r2SCAN run on TiNbAlC (space group P-3m1, no. 164) finished: incompressibility = 166 GPa; vs measured: TiNbAlC (alloy, P63/mmc): bulk modulus 183 GPa (synchrotron XRD in diamond anvil cell)
r2SCAN run on GeSiO4 (space group C2221, no. 20) finished: incompressibility = 19 GPa
r2SCAN run on Lu3MgC (space group Pm-3m) finished: incompressibility = 77 GPa
r2SCAN run on Li2Ba2In (space group C2/c, no. 15) finished: incompressibility = 16 GPa
r2SCAN run on CuPtO2 (space group Pmna, no. 53) finished: incompressibility = 183 GPa
r2SCAN run on Ca2Nb2O7 (space group C2/m, no. 12) finished: incompressibility = 92 GPa
r2SCAN run on Ga2VO4 (space group Imma, no. 74) finished: incompressibility = 198 GPa
PBEsol run on TaNbCo (space group Fmmm, no. 69) finished: incompressibility = 229 GPa